PBEsol gives O4Sr2Ta (space group I4/mmm, tetragonal) (uniaxial strain ε = +1.5% along [100]) a calculated band gap of 0.00 eV.
HISS predicts that ZrNbCN (space group Pmma) (+0.5% biaxial strain in the (001) plane) has a calculated band gap of 0.00 eV.
rev-vdW-DF2 gives RuO4 (ruthenium tetraoxide) (space group C2/c, monoclinic) (-2% isotropic strain within the (001) plane) a calculated band gap of 2.28 eV.
rMS-RPBEl gives Cu6O8Sn (space group Fm-3m, cubic) (pressure: 6 GPa) a calculated band gap of 0.00 eV.
r2SCAN predicts that Ba5Hf4O13 (space group I4/mmm, tetragonal) has a calculated band gap of 4.18 eV.
vdW-DF2 gives Ni3Se4 (trinickel tetraselenide) (space group R-3m, rhombohedral) a calculated band gap of 0.00 eV. Experiment gives Ni3Se4 (C2/m) a band gap of 0 eV (metallic, no gap).
GW (G0W0 from HSE06) gives BaCu2S4Ti (space group I222, orthorhombic) (pressure: 1.5 GPa) a calculated band gap of 1.81 eV.
PBEsol predicts that SnC (tin monocarbide) (space group R3m, rhombohedral) has a calculated band gap of 0.84 eV.